Ta3NbC4 [Pmmm], neutral Nb-on-Ta antisite (site 1 of 2), 32-atom cell by PBEsol -> mean outward relaxation of the nearest neighbours around the defect 0.010 Å, maximum atomic displacement in the host lattice 0.011 Å
Co4SiGe3 [No. 229] by PBEsol -> total magnetic moment per atom 0.31 μB per atom
HfZrO4 [No. 119], hafnium-site bismuth, substitution level 1/5 by PBE -> net spin magnetization integrated over the cell 1 μ_B, maximum site-projected spin moment 0.116 μ_B
Pb5S3SeTe [R3m] by LDA (remark: doubtful: the gap is so narrow that the bands may be inverted) -> average electron effective mass 0.11 m0
scheelite-type ZnCaF4, (001) slab, slab thickness = 11.2 Å by HSE06@PBE -> computed energy gap 7.30 eV
SnSi3C4 [No. 156] by PBEsol -> a-axis length 3.197 Å, length of lattice vector c 10.55 Å
zinc-blende ZnS [No. 216] by PBEsol -> cell volume per atom 19.2 Å^3/atom [measured: volume = 20.51 Å³/atom (diffraction)]
FeNi [No. 12] by r2SCAN -> density of states N(E) averaged over approximately E_F ± 0.2 eV 0.747 states/eV per atom, average Fermi velocity 3.485 10⁵ m/s, DOS spin polarization near E_F -64.59 %, maximum site-projected spin moment 2.870 μ_B [measured: Fe0.5Ni0.5 (alloy, Fm-3m): ordered moment = 2.6 μB (for Fe, neutron diffraction and magnetometry)]
PbS [No. 139], biaxially strained by -0.5% in the (001) plane by WC -> computed largest gap near E_F 0.345 eV, computed HOMO-LUMO energy gap ΔE_HL 0.345 eV [measured: unstrained PbS (phase not stated): band gap = 0.41 eV (bulk value)]
SiAl2 [No. 139], aluminum-site zinc, substitution level 1/18 by PBE -> a-axis length 2.901 Å, length of lattice vector c 11.29 Å, ⟨d⟩ from the doped site to its 12 NNs 2.842 Å, ΔV_atom/V_atom 1.337 %
NbTaCN [No. 160] by PBE -> density of states N(E) averaged over approximately E_F ± 0.2 eV 0.286 states/eV per atom, average Fermi velocity 7.921 10⁵ m/s
Ga3AlO6 [Cm], neutral O vacancy (site 4 of 6), 30-atom cell, from the pure elements by PBE -> formation energy 5.66 eV